Simulation summary

Cu3AsSe4 (P-43m, No. 215); rMS-RPBEl; N(E) within ~0.2 eV of EF: 0.399 states/eV per atom
Nb5Hf (C2/m, No. 12); r²SCAN; min. optical phonon freq. at Γ (imag. as negative): 89.19 cm⁻¹
In (I4/mmm, No. 139); MGGAC; basal-plane ρλ: 7.371 10⁻¹⁶ Ω m²; ρλ figure of merit for c-axis transport: 6.917 10⁻¹⁶ Ω m²
MgSn (P-6m2, No. 187), cell parameters taken from InSn; GGA-PBEsol; ρλ figure of merit for c-axis transport: 6.998 10⁻¹⁶ Ω m²
Cu3Au-type VPt3, +2% [111] uniaxial strain, lateral dimensions fixed; LAK (remark: doubtful); magnetic moment per atom: 0.37 μB/atom; vs experiment: unstrained VPt3 (Pm-3m): saturation moment per atom = 0.025 μB (4.2 K, high-field magnetization to 150 kOe)
NbTi2Ru (P4/mmm); GGA-PBEsol; Debye temperature from elastic constants: 396.5 K
AuCuAl (P3m1); MACE-MPA-0 (machine-learned potential) (remark: doubtful: the cell is unstable against strain in DFT); stiffness matrix element C11: 182.3 GPa; stiffness matrix element C12: 96.10 GPa; stiffness matrix element C13: 69.48 GPa; stiffness matrix element C33: 173.1 GPa; stiffness matrix element C44: 11.11 GPa
CuCrSe2 (R3m, No. 160); PBEsol+SOC; magnetic moment per atom: 0.75 μB/atom
Ba2Er2O5 (C2/m, No. 12), under biaxial strain of +2.25% in the (010) plane; rigid-ion Morse (force field); total energy per atom referenced to zero strain: 7.474 meV per atom; avg. in-plane stress (+ = tension): 2.980 GPa
NaLiCdO2 (P3m1, No. 156); r²SCAN; average volume per atom: 12.4 Å³ per atom
Cd2SnSSe2 (P3m1, No. 156); GGA-PBEsol; calculated Eg^dir: 1.169 eV
In2Te (C2/m, No. 12), -4.5% (001) biaxial strain, out-of-plane dimension fixed; r²SCAN (remark: without LO-TO splitting); highest phonon wavenumber at q = 0 (without LO–TO splitting): 143 cm⁻¹
TiAg (Pmma, No. 51), under biaxial strain of +1.2% in the (010) plane; EAM (force field); average volume per atom: 18.0 Å³ per atom; vs experiment: unstrained TiAg (P4/mmm): volume = 17.17 Å³/atom (diffraction)
HfZrTaCu (I4/mmm, No. 139); BEEF-vdW; average volume per atom: 19.1 Å³ per atom
Ga2AlB2P5 (R3m, No. 160); HSE; average volume per atom: 16.8 Å³ per atom
Ti8Al2BiSb (P-1); r²SCAN; average distance from Bi to its 12 nearest neighbors: 2.977 Å
Al3PAs2 (I4/mmm, No. 139); GFN1-xTB (tight binding); average volume per atom: 16.7 Å³ per atom
WC-type MoP, +0.8% [1-100] uniaxial strain; rVV10; average volume per atom: 15.0 Å³ per atom; vs experiment: unstrained MoP (P-6m2): volume = 14.35 Å³/atom (diffraction)
Hf5Te (C2/m, No. 12); GGA-PBEsol; min. optical phonon freq. at Γ (imag. as negative): 62.71 cm⁻¹
Mg6ZrTe8 (Fm-3m); evGW@r2SCAN; calculated Eg^dir: 1.332 eV
HfTiTa2Ge2 (P4mm); GGA-PBEsol; calculated band gap: 0.00 eV
K2Li2ZrTe4 (C222, No. 21); GGA-PBEsol; hole effective mass (harmonic mean over directions): 0.582 mₑ; Voigt–Reuss–Hill shear modulus: 6.45 GPa; Young's modulus (Voigt–Reuss–Hill average): 16.84 GPa; max. Γ phonon freq. (computed cell): 379.7 cm⁻¹; Poisson's ratio from the Hill-averaged bulk and shear moduli: 0.306; longitudinal wave velocity of the polycrystalline aggregate: 2.440 km s⁻¹
ordered W0.5Mo0.5SiC2 (P3m1, No. 156), +1% [0001] uniaxial strain; SCAN; N(E) within ~0.2 eV of EF: 0.387 states/eV per atom
CoGe2 (Cmce, No. 64), [001], [100] shear strain component = +1.8%; DFT-LDA; N(E) within ~0.4 eV of EF: 0.473 states/eV per atom